Formula & Symmetry & System & experimental value & Method & Remark & Result \\
\hline
rhombohedral Hf₃Sn₃N₈ & R3̄m & neutral Sn vacancy (6-fold site), 28 atoms per supercell & - & GGA-PBE & doubtful: the moment doesn't fit the electron count, so bands are partly filled on this k-mesh & net spin magnetic moment per cell 3.71 Bohr magnetons; maximum atom-resolved spin moment 0.361 Bohr magnetons \\
rhombohedral SnBiInTe₄ & R3m & nanosheet, 1L & - & r²SCAN & doubtful & E_vac − E_VBM 4.93 eV \\
trigonal MgCdTe₂(112̄0) & P3m1 & 6.9 Å thick film & - & LDA & doubtful: it includes the strain energy of another functional's geometry & γ_surf 0.43 J/m² \\
tetragonal InAlSb₂ & P4̄m2 & neutral In antisite on the Al site, (001) biaxial strain ε = +1%, 32-atom cell, relative to the pure elements & - & PET-OMat-S (machine-learned potential) & - & formation energy E_f 0.07 eV \\
orthorhombic tridymite (SiO2) & C2221 & (110) surface, 4.4 Å film & bulk SiO2 (P42/mnm): optical gap = 8.75 eV (single crystal, 290 K, optical absorption threshold) & HSE06@PBE & - & calculated min. direct gap 7.452 eV \\
orthorhombic GeSiO₄ & C222₁ & - & - & GGA-PBE & doubtful & nearest-neighbor distance averaged over all atoms 1.667 Å; mean separation ⟨d⟩ between germanium and its 4 closest neighbors 1.769 Å \\
orthorhombic Ti₂SiGe & Pmmm & - & - & GGA-PBEsol & - & mean atomic volume 14.9 Å3/atom \\
cubic Ca₃PI₃ & I4₁32 & neutral interstitial Cu atom, relative to the pure elements, supercell of 28 atoms & - & MACE-MPA-0 (machine-learned potential) & - & formation energy E_f 1.46 eV \\
HgZnSSe & P3m1 & (11-20) surface, 6.1 Å film & - & RPBE & - & calculated E_g 1.97 eV \\
zircon-type ZrSiO₄(100) & - & 9.9 Å thick film & - & GGA-PBE & - & calculated min. direct gap 4.450 eV \\
VMn3O8 & R-3m & sheet, 2 layers & - & PBE+D3(BJ) & - & magnetization M 0.83 μ_B/atom \\
orthorhombic Li₂CuO₂(010) & Immm & 7.4 Å thick film & - & r²SCAN & - & magnetization M 0.20 μ_B/atom \\
trigonal TiMoN₂(101̄0) & P3̄m1 & 7.3 Å thick film & - & GGA-PBE & - & density of electronic states g(E) within roughly 0.2 eV on either side of the Fermi level 0.567 states/eV per atom \\
tetragonal Hf₂GaSb₃ & P4̄m2 & Ga-site Zn, site fraction 1/4 & - & GGA-PBEsol & - & substitution energy 0.35 eV \\
rhombohedral Sn₅SSe₄(112̄0) & R3̄m & 6.3 Å thick film & - & GGA-PBEsol & - & calculated E_g 0.00 eV \\
B4 MgO & - & Mg-site Ga, site fraction 1/18 & - & LDA & doubtful: it includes the strain energy of another functional's geometry & substitution energy 2.65 eV \\